Within r²SCAN, RbLiBr2 (Immm) (at 6 GPa) is found to have a theoretical minimum direct energy gap of 5.164 eV.
Within HSE06+D3(BJ), cinnabar (mercury sulfide) (P3$_{2}$21) (+1% biaxial strain in the (0001) plane) is found to have a theoretical minimum direct energy gap of 2.224 eV, a strain energy of 0.435 meV per atom and a mean in-plane stress σ$_{∥}$ (positive = tensile) of 0.394 GPa. Measurements on unstrained HgS (P3121) find a band gap of 2.1 eV (red form).
MgCd2HgTe4 (P-42m) (at 3 GPa) was studied in HSE06, where its theoretical minimum direct energy gap equals 1.636 eV.
CdS (P42/mnm) was studied in HSE06, where its theoretical minimum direct energy gap equals 2.008 eV. Experiment gives CdS (P63mc) a band gap of 2.5 eV.
zinc-blende BeS (F-43m) (+2% uniaxial strain along [001], other dimensions held) was studied in M06-SX, where its theoretical minimum direct energy gap equals 7.090 eV, its strain energy equals 2.733 meV per atom and its σ (uniaxial, tension positive) equals 3.302 GPa.
InN$_{4}$ScY$_{2}$ (P4/mmm) (-1.5% biaxial strain in the (001) plane) was studied in HSE06, where its theoretical minimum direct energy gap equals 1.071 eV, its strain energy equals 7.705 meV per atom and its mean in-plane stress σ$_{∥}$ (positive = tensile) equals -6.196 GPa.
Within HSE06+D3, hafnium tungstate (P$\bar{3}$m1) (+1.6% biaxial strain in the (0001) plane, other dimensions held) is found to have a theoretical minimum direct energy gap of 5.333 eV, a strain energy of 4.091 meV per atom and a mean in-plane stress σ$_{∥}$ (positive = tensile) of 2.722 GPa.
Within DD-RSH-CAM, BiLaO$_{6}$Zr (P312) (on the lattice of LaZrSbO6) is found to have a theoretical minimum direct energy gap of 5.056 eV.
Within GW (G0W0@HSE06), AgAlBrCl$_{3}$ (P1) is found to have a theoretical minimum direct energy gap of 6.632 eV.
half-Heusler ScAuSn (F-43m) (at 8 GPa) was studied in PBEsol, where its theoretical minimum direct energy gap equals 1.546 eV.
K2Ba2BiSb (P-4m2) (-1.5% biaxial strain in the (100) plane) was studied in HSE06, where its theoretical minimum direct energy gap equals 1.484 eV.
Within sX-LDA, GeSbSe$_{3}$ (R$\bar{3}$) (+1% uniaxial strain along [1-100], other dimensions held) is found to have a theoretical minimum direct energy gap of 0.360 eV.
CdGaSSb (R3m) was studied in r²SCAN, where its theoretical minimum direct energy gap equals 0.516 eV.
Within r²SCAN50, Cd$_{4}$SeTe$_{5}$Zn$_{2}$ (P3m1) (-1.5% biaxial strain in the (0001) plane) is found to have a theoretical minimum direct energy gap of 3.654 eV.
MgZnO2 (P-4m2) (-1% biaxial strain in the (001) plane) was studied in B3LYP, where its theoretical minimum direct energy gap equals 3.859 eV. Experiment gives MgZnO2 (alloy, P63mc) a band gap of 4.5 eV (film).
Ge$_{2}$HfO$_{8}$Ti (Cmm2) was studied in r²SCAN, where its theoretical minimum direct energy gap equals 2.302 eV.
Within HSE06, gallium niobate (I$\bar{4}$) (on the lattice of GaVO4) is found to have a theoretical minimum direct energy gap of 6.604 eV.
silver aluminate (Pna2$_{1}$) (-3.6% biaxial strain in the (001) plane, other dimensions held) was studied in HISS+SOC, where its theoretical minimum direct energy gap equals 3.499 eV.
Mg$_{2}$O$_{7}$SrTi$_{2}$ (Imm2) was studied in mTASK, where its theoretical minimum direct energy gap equals 4.020 eV.
zircon-type hafnium silicate was studied in RS-DDH+SOC, where its theoretical minimum direct energy gap equals 8.607 eV.
Within GW (G0W0@r²SCAN), Ag$_{2}$GeHgS$_{3}$Te (Cm) (-1.5% biaxial strain in the (001) plane) is found to have a theoretical minimum direct energy gap of 0.867 eV.
Within HSE06, HMgRaSb (P3m1) is found to have a theoretical minimum direct energy gap of 2.657 eV.
As$_{3}$CsMg$_{4}$ (P4/mmm) was studied in PBEsol, where its theoretical minimum direct energy gap equals 1.164 eV.
Within LDA, MgCd4S3Te2 (R3m) (on the lattice of MgZn4S3Te2) (remark: doubtful: the gap is so narrow that the bands may be crossed or inverted) is found to have a theoretical minimum direct energy gap of 0.137 eV.